calcium lead oxide (Ca₂PbO₄) (space group Pbam, orthorhombic), (010) slab, 9.7 Å film / DFT (PBE) / ionization potential 4.84 eV
GaAlSbBi, film with its surfaces parallel to the (112̄0) planes, about 9 Å thick (on the ordered crystal's own axes), with P for the outermost Bi / HSE06@PBE / ionization potential 5.00 eV
gallium nitride (GaN), (101̄0) slab, 8.3 Å film / DFT (PBE) / ionization potential 5.68 eV [expt.: GaN (P63mc): ionisation energy 7.5 eV (p-type; sum of electron affinity and band gap)]
LiNO₂ (110) (space group Imm2, orthorhombic), 13.9 Å film / HSE06@PBE / ionization potential 7.56 eV
As₄P₃I₃ (space group Cm, monoclinic), nanosheet, 1 layer / PBE+D4 (remark: doubtful) / ionization potential 5.24 eV
Pb₂SSe, nanosheet / WC (remark: doubtful) / ionization potential 4.31 eV
W2MoS6 (space group Cm), sheet, 1 layer / HSE06@PBE / ionization potential 5.99 eV
BiSbSTe2, sheet / SCAN / ionization potential 5.22 eV
4H-CdI₂ (space group P6₃mc, hexagonal), nanosheet, 1 layer / DFT-LDA / ionization potential 6.41 eV
Sb₄SeTe₅ (space group C2/m, monoclinic), nanosheet, 2 layers / rev-vdW-DF2 / ionization potential 4.98 eV
aluminum niobium oxide (AlNbO₄) (space group Cmmm, orthorhombic), (010) slab, 12.9 Å film / HSE06@PBE / ionization potential 8.24 eV
Cs₂BrCl (112̄0) (space group R3̄m, rhombohedral), 7.5 Å film / DFT (PBE) / ionization potential 5.21 eV
aluminum indium gallium antimonide (Al₂InGa₃Sb₆) (space group Cm, monoclinic), (010) slab, 13.1 Å film / r2SCAN meta-GGA / ionization potential 4.83 eV
Cd₂HgS₂Se (112̄0) (space group P3m1, trigonal), 4.3 Å film / HSE06@PBE / ionization potential 6.39 eV
α-cristobalite GeO₂ (001), 5.5 Å film / HSE03 / ionization potential 9.22 eV
WSeTe (space group P63mc), sheet, 1 layer / r2SCAN+rVV10 (remark: doubtful) / ionization potential 4.73 eV
gallium arsenide (GaAs), film with its surfaces parallel to the (110) planes, about 8 Å thick, with Sb for the outermost As / DFT (PBEsol) / ionization potential 4.41 eV
indium nitride (InN), (112̄0) slab, 5.3 Å film / DFT (PBEsol) / ionization potential 5.24 eV
SnSSe (space group P3m1, trigonal), nanosheet, 2 layers / revTPSS / ionization potential 6.31 eV
zinc-blende CdTe (space group F-43m), (110) surface, 4.6 Å film / HSE06@PBE / ionization potential 5.78 eV [expt.: ionisation energy 5.8 eV ((110) face)]
quartz (SiO₂) (space group P3₂21, trigonal), (0001) slab, 9.1 Å film / DFT-LDA / ionization potential 8.41 eV [expt.: SiO2 (amorphous): ionisation energy 9.4 eV]
aluminum indium nitride (AlInN₂) (space group P4/mmm, tetragonal), (110) slab, 8.8 Å film / DFT (PBEsol) / ionization potential 3.85 eV
In₄TeSeS₂ (space group Cm, monoclinic), nanosheet, 2 layers / DFT-LDA (remark: doubtful) / ionization potential 5.45 eV
LiYS2 (space group R-3m), (11-20) surface, 5.8 Å film / DFT (PBEsol) / ionization potential 4.45 eV